Calculated properties

DFT-HSE06 predicts that Zr6WPt [I4/mmm] (-0.8% uniaxial strain along [110]) has a lowest optical phonon at the zone centre (negative if imaginary) of 103.7 cm⁻¹.
PET-MAD-S 1.6 (machine-learned potential) predicts that CuFr$_5$O$_2$Te [P4/mmm] (-2% (110) biaxial strain) has a lowest optical phonon at the zone centre (negative if imaginary) of 16.89 cm⁻¹.
DFT (LDA) predicts that Cu2GeTe3 [Imm2] (-2.25% uniaxial strain along [001]) has a lowest optical phonon at the zone centre (negative if imaginary) of 47.96 cm⁻¹.
DFT-r2SCAN predicts that AgAl$_2$AuO$_4$ [P-6m2] has a lowest optical phonon at the zone centre (negative if imaginary) of 58.11 cm⁻¹, a mean lattice thermal conductivity at 300 K of 36.34 W/(m K), a lattice thermal conductivity across the c axis at 300 K of 41.64 W/(m K), a lattice thermal conductivity along the c axis at 300 K of 25.76 W/(m K) and a mean lattice thermal conductivity at 300 K with a single isotope of each element of 36.60 W/(m K).
PET-OMat-S (machine-learned potential) predicts that Ag$_2$Rh [I4/mmm] has a lowest optical phonon at the zone centre (negative if imaginary) of 94.01 cm⁻¹.
DFT-r2SCAN predicts that C$_3$Si$_2$ [I-4m2] (at a pressure of 2.5 GPa) has a lowest optical phonon at the zone centre (negative if imaginary) of 231.2 cm⁻¹, a mean lattice thermal conductivity at 300 K of 81.34 W/(m K), a lattice thermal conductivity across the c axis at 300 K of 88.33 W/(m K) and a mean lattice thermal conductivity at 300 K with a single isotope of each element of 87.05 W/(m K).
rVV10 predicts that BiSI [P3m1] has a lowest optical phonon at the zone centre (negative if imaginary) of 61.25 cm⁻¹.
DFT-PBEsol gives Hg$_3$Mg$_2$S$_4$Te [R3m] a lowest optical phonon at the zone centre (negative if imaginary) of 19.86 cm⁻¹.
DFT-r2SCAN predicts that BiS$_2$Tl [R3m] has a lowest optical phonon at the zone centre (negative if imaginary) of 37.88 cm⁻¹, a mean lattice thermal conductivity at 300 K of 0.963 W/(m K), a lattice thermal conductivity across the c axis at 300 K of 1.140 W/(m K), a lattice thermal conductivity along the c axis at 300 K of 0.609 W/(m K) and a mean lattice thermal conductivity at 300 K with a single isotope of each element of 0.963 W/(m K). When BiS2Tl (R-3m) is measured, the thermal conductivity is 0.875 W/(m K) (300 K).
DFT-PBEsol gives Cs2TeCl4Br2 [I4/mmm] a lowest optical phonon at the zone centre (negative if imaginary) of 28.98 cm⁻¹, a mean electronic relative permittivity of 3.655, a long-wavelength refractive index (mean over directions) of 1.912 and a birefringence (extraordinary less ordinary index) of 0.098.
DFT-r2SCAN gives AsO$_8$VY$_2$ [I-4m2] a lowest optical phonon at the zone centre (negative if imaginary) of 91.14 cm⁻¹, a mean lattice thermal conductivity at 300 K of 9.462 W/(m K), a lattice thermal conductivity across the c axis at 300 K of 8.221 W/(m K), a lattice thermal conductivity along the c axis at 300 K of 11.95 W/(m K) and a mean lattice thermal conductivity at 300 K with a single isotope of each element of 9.472 W/(m K).
PET-OMAD-S (machine-learned potential) predicts that MoRu$_5$ [P-62m] has a lowest optical phonon at the zone centre (negative if imaginary) of 185.2 cm⁻¹.
PET-MAD-S 1.6 (machine-learned potential) predicts that Mg2Zn3Al [R-3m] has a lowest optical phonon at the zone centre (negative if imaginary) of 71.45 cm⁻¹.
PET-OMat-S (machine-learned potential) gives Ca4NPTe [Cmcm] a lowest optical phonon at the zone centre (negative if imaginary) of -46.17 cm⁻¹.
PET-OMAD-S+D3(BJ) (machine-learned potential) gives Ga$_4$InP$_3$Sb$_2$ [R3m] (+1.5% (0001) biaxial strain) a lowest optical phonon at the zone centre (negative if imaginary) of 32.52 cm⁻¹.
DFT-PBEsol gives Mg$_2$SeTe$_2$Zn [I-4m2] a lowest optical phonon at the zone centre (negative if imaginary) of 48.79 cm⁻¹, a mean electronic relative permittivity of 6.373 and a long-wavelength refractive index (mean over directions) of 2.524.
DFT-r2SCAN predicts that orthorhombic O$_3$W [Pbcn] (-1% uniaxial deformation along [100]) has a lowest optical phonon at the zone centre (negative if imaginary) of -31.32 cm⁻¹.
DFT-PBEsol gives HfMg$_2$Pt$_4$ScSr$_2$ [C222] a lowest optical phonon at the zone centre (negative if imaginary) of 63.19 cm⁻¹.
DFT-HSE06 gives CTa$_2$V [P6$_3$/mmc] a lowest optical phonon at the zone centre (negative if imaginary) of -160.4 cm⁻¹.
DFT-r2SCAN gives AgZn$_2$Zr [Fm-3m] a lowest optical phonon at the zone centre (negative if imaginary) of 125.5 cm⁻¹.
DFT-r2SCAN gives Nb$_2$Ni [I4/mcm] a lowest optical phonon at the zone centre (negative if imaginary) of 87.78 cm⁻¹.
DFT-PBEsol gives Sn2Ge3 [R3m] (remark: metallic, and in good metals electrons carry most of the heat; the lattice part leaves out scattering by electrons, so may be too high) a lowest optical phonon at the zone centre (negative if imaginary) of 32.48 cm⁻¹, a mean lattice thermal conductivity at 300 K of 17.64 W/(m K), a lattice thermal conductivity across the c axis at 300 K of 19.16 W/(m K) and a mean lattice thermal conductivity at 300 K with a single isotope of each element of 18.94 W/(m K).
DFT-HSE06 gives Br$_3$Hg [C2] (remark: doubtful: it relaxed to a cell whose proportions differ from the given one's by over 8%) a lowest optical phonon at the zone centre (negative if imaginary) of 14.00 cm⁻¹.
r2SCAN+D3(BJ) gives TaMoS3Te [P3m1] (+2% biaxial strain in the (0001) plane) a lowest optical phonon at the zone centre (negative if imaginary) of 24.39 cm⁻¹.